DFT results

Hg2Mg3S4Se (R3m), +3% shear strain between [11-20] and [0001] | HSE06 | theoretical E$_{gap}$ 1.51 eV
MoWNbTa (F$\bar{4}$3m, No. 216) | PBEsol | lowest zone-center optical phonon frequency (negative if imaginary) 178.0 1/cm
Mn2SiGe (P21), +1.6% biaxial strain in the (001) plane | r2SCAN | net magnetic moment μ 1.10 μB/atom; vs lab value: unstrained MnSi0.5Ge0.5 (alloy, B20 cubic chiral, P213): saturation moment per atom = 0.5 μB (high-field magnetization)
Fr3HBr2 (P-3m1) | r2SCAN | Hill-averaged shear modulus G$_H$ 4.85 GPa | VRH Young's modulus 12.50 GPa | single-crystal elastic constant C11 14.79 GPa | single-crystal elastic constant C12 5.96 GPa | single-crystal elastic constant C13 8.20 GPa
Ba2TlNbO6 (C2/m) | MACE-MPA-0 (machine-learned potential) | formation energy -2.46 eV/atom
Nb$_2$Ba$_3$O$_8$ (R$\bar{3}$m, No. 166), constrained to the Sr$_3$Nb$_2$O$_8$ lattice | SG4 | electron band mass 0.71 m₀
2H-MoTe2 (P63/mmc), +0.75% biaxial strain in the (11-20) plane | HSE06 (remark: doubtful) | electron band mass 0.50 m₀
Sn$_4$NbTa (I422, No. 97) | SevenNet-l3i5 (machine-learned potential) | mean atomic volume 22.7 A^3/atom
MgGeAs2 (I-42d), +1.2% biaxial strain in the (100) plane | r2SCAN | directionally averaged hole effective mass (harmonic mean) 0.194 m₀ | ΔE vs. the undeformed cell 1.792 meV atom⁻¹ | mean in-plane normal stress in the tension-positive convention 1.000 GPa
CrNaSe$_2$ (P$\bar{3}$m1, No. 164), at 1.5 GPa | r2SCAN+SOC | net magnetic moment μ 0.75 μB/atom; vs lab value: CrNaSe2 (R-3m) at ambient pressure: saturation moment per atom = 0.75 μB (single crystal, in a saturating field, 2 K, SQUID magnetometry)
Sn$_3$MoS$_5$Se$_3$ (Cm, No. 8) | r2SCAN | mean atomic volume 24.7 A^3/atom
Y3Ni2Ag3 (P-62m), -2% biaxial strain in the (0001) plane | r2SCAN | lattice parameter a 7.040 Å | lattice constant c 3.725 Å | crystal density 7.351 g/cm3 | avg. NN distance r$_{NN}$ 2.784 Å | shortest Ni–neighbor distance in the first coordination shell 2.757 Å | largest Ni–ligand distance in the first coordination shell 2.830 Å
Co2VSi2 (I4/mmm) | LDA (remark: without LO-TO splitting) | highest Γ-point phonon frequency 598 1/cm
IrV$_9$ (C2/m, No. 12) | PET-OMat-S (machine-learned potential) | formation energy -0.23 eV/atom
Sn$_3$Sr$_4$Si (Pmm2, No. 25), [001] axis strained uniaxially by -3% | MACE-MPA-0 (machine-learned potential) | ΔE vs. the undeformed cell 6.380 meV atom⁻¹ | σ$_{uniaxial}$ (tensile > 0) -2.090 GPa
Ba2RuZnO6 (Fm-3m) | MACE-MPA-0 (machine-learned potential) (remark: not the ground state) | mean atomic volume 13.8 A^3/atom
SrAu4Bi4 (I4/m) | HSE06 | theoretical E$_{gap}$ 0.00 eV
C2H6Mg (P21/c) | HSE06+D3(BJ) | mean atomic volume 8.2 A^3/atom
CuAg$_2$PO$_4$ (P1, No. 1), [001] axis strained uniaxially by -1.6% | BEEF-vdW | electron band mass 0.92 m₀
AlLuB$_2$O$_6$ (R$\bar{3}$, No. 148) | MACE-MPA-0 (machine-learned potential) (remark: without LO-TO splitting) | highest Γ-point phonon frequency 1204 1/cm
Al$_5$Ga$_3$N$_7$P (P3m1, No. 156) | PBEsol | formation energy -0.94 eV/atom
Sn$_2$Cu$_3$NiCo$_2$ (Pm, No. 6), [001] axis strained uniaxially by -1% | PBEsol | theoretical E$_{gap}$ 0.00 eV
Pd2AgSn (P4/mmm) | r2SCAN (remark: doubtful: it relaxed to a cell whose proportions differ from the given one's by over 8%) | single-crystal elastic constant C13 139.0 GPa | single-crystal elastic constant C33 152.9 GPa | single-crystal elastic constant C44 64.78 GPa | Poisson's ratio (Voigt–Reuss–Hill average) 0.411 | longitudinal acoustic velocity (polycrystalline average) 3.981 km/s | aggregate shear-wave velocity V$_S$ 1.548 km/s
NaMgRbTe$_2$ (I$\bar{4}$m2, No. 119) | AM05 | mean atomic volume 35.3 A^3/atom